- LiNiPO4 in #62: revPBE+D3 (remark: D3 may have made this false) E_f -1.82 eV atom⁻¹
- AgIO3 in #29: rev-vdW-DF2 E_f -0.36 eV atom⁻¹ [measured: formation enthalpy -0.355 eV per atom (at 298 K, from a thermochemical table)]
- hexagonal LaBr3 in #176: DFT (PBE) lattice parameter along the a axis 8.143 Å, unit-cell edge length c 4.498 Å [measured: a = 7.97, c = 4.51 Å (Y(OH)3 type)]
- cubic ZrO2 in Fm-3m: PET-MAD, harmonic, on a structure that the potential relaxed and DFT didn't (remark: without LO-TO splitting) ω_max(Γ) 577 cm⁻¹ [measured: ZrO2 (monoclinic, P21/c): highest zone-centre phonon 753 cm⁻¹ (powder, Raman spectroscopy)]
- Li2ZnGe in #216: r2SCAN+D4 volume 14.0 Å³ per atom [measured: volume 14.28 Å³/atom (diffraction)]
- AuIn2 in Fm-3m: r2SCAN0 volume 23.0 Å³ per atom [measured: volume 22.91 Å³/atom (diffraction)]
- Ag3PO4 in #218, at the r²SCAN equilibrium geometry: r2SCAN0 calculated smallest direct band-gap energy E_g,dir 2.94 eV
- Bi2Hg3S2Cl8 in #12: LAK lattice parameter along the a axis 13.302 Å, lattice constant b 7.569 Å, unit-cell edge length c 9.466 Å, β angle 116.88 ° [measured: a = 12.938, b = 7.383, c = 9.261 Å (on the paper's own axes)]
- beta-Ag2MoO4: B3LYP calculated smallest direct band-gap energy E_g,dir 3.94 eV [measured: optical gap 3.38 eV (the highest of five samples, the lowest being 3.30 eV, at an unstated temperature, by diffuse reflectance, on a powder)]
- Ba5In4Te4S7 in #44: r2SCAN+D4 lattice parameter along the a axis 4.397 Å, lattice constant b 39.253 Å, unit-cell edge length c 7.389 Å [measured: a = 4.376, b = 39.11, c = 7.345 Å (293 K, diffraction, on the paper's own axes)]
- NiTa2O6 in #136, geometry: r2SCAN+U: r2SCAN0 calculated bandgap energy 5.53 eV
- KB3O5 in #14: r2SCAN+rVV10 E_f -2.61 eV atom⁻¹ [measured: K2B6O10 (phase not stated): formation enthalpy -1107.4 kcal/mol, or -2.6679 eV/atom (polycrystal, 298 K, solution calorimetry)]
- Ba4Ru3O10 in Cmce: DFT (PBEsol) lattice parameter along the a axis 5.708 Å, lattice constant b 13.175 Å, unit-cell edge length c 12.967 Å [measured: a = 5.776, b = 13.271, c = 13.083 Å (single crystal, 295 K, single-crystal X-ray diffraction, on the paper's own axes)]
- VCo3 in #194: PBE0 magnetization M 0.52 μB per atom
- rock-salt CaO, at the r²SCAN equilibrium geometry: DD-RSH-CAM calculated smallest direct band-gap energy E_g,dir 7.50 eV [measured: smallest direct gap 6.88 eV (NaCl structure, 2 K, at X)]
- PbAlO(BO3) in Pnma: revPBE+D3 volume 11.6 Å³ per atom [measured: volume 11.33 Å³/atom (diffraction)]
- antifluorite Be2C: HSEsol lattice parameter along the a axis 4.293 Å [measured: a = 4.34 Å (CaF2 type)]
- HgTe in #216: PBEsol, at 300 K with vibrations, on the crystal relaxed again in that volume 34.6 Å³ per atom [measured: volume 33.70 Å³/atom (diffraction)]
- cubic CoSe2 in #205: BEEF-vdW magnetization M 0.33 μB per atom
- Na2CdGe2Se6 in #9: optB88-vdW E_f -0.60 eV atom⁻¹
- PbBi2S4 in #62: rev-vdW-DF2 isotropic shear modulus 26.3 GPa, polycrystalline elastic modulus E 67.4 GPa, isotropic Poisson ratio ν 0.282, C11 75.3 GPa, C12 34.8 GPa, C13 29.6 GPa
- orthorhombic LaGaO3 in Pnma: DFT (PBE) E_f -2.65 eV atom⁻¹
- γ′-Ni3Al: PBE+D3 B_0 200 GPa [measured: bulk modulus 173.9 GPa (single crystal)]
- tephroite (Mn2SiO4): vdW-DF3-opt2 longitudinal sound velocity 6.59 km/s, v_T 3.24 km/s, T_D 477 K [measured: longitudinal speed of sound 6.99 km/s (300 K, isotropic average, from elastic constants), transverse speed of sound 3.636 km/s (olivine, single crystal, 298 K, Hill average of single-crystal constants, resonance), Debye temperature 535 K (300 K, from elastic constants, derived from measured elastic moduli at T)]
- 3R-CuInO2: optB86b-vdW calculated bandgap energy 0.37 eV
- hexagonal GeO2: optB86b-vdW calculated smallest direct band-gap energy E_g,dir 3.35 eV [measured: band gap 6.6 eV (hexagonal, quartz type)]
- ilmenite FeTiO3 in #148: optB86b-vdW, under hydrostatic pressure B_0 194 GPa [measured: bulk modulus 177 GPa (ilmenite, K' fixed at 4, high-pressure X-ray diffraction)]
- C16 Zr2Ni in I4/mcm: vdW-DF3-opt2 lattice parameter along the a axis 6.454 Å, unit-cell edge length c 5.175 Å [measured: a = 6.509, c = 5.259 Å (303 K, powder XRD)]
- eta-TiNi3 in P63/mmc: optB88-vdW lattice parameter along the a axis 5.094 Å, unit-cell edge length c 8.312 Å [measured: a = 5.093, c = 8.32 Å (DO24)]
- spinel CdFe2O4 in Fd-3m: B3LYP calculated smallest direct band-gap energy E_g,dir 3.38 eV [measured: CdFe2O4 (alloy, Fd-3m): smallest direct gap 2.1 eV (film, 130 nm, optical absorption)]
- FeAl2O4 in Fd-3m: HSE06+D3 (remark: D3 may have made this false; in its own antiferromagnetic order) magnetization M 0.00 μB per atom
- half-Heusler ZrCoSb in F-43m: RPBE longitudinal sound velocity 5.40 km/s, v_T 3.10 km/s, T_D 381 K [measured: longitudinal speed of sound 5.488 km/s (half-Heusler, ceramic), transverse speed of sound 3.144 km/s (half-Heusler, ceramic), Debye temperature 392 K (polycrystal, from elastic constants, from speeds of sound)]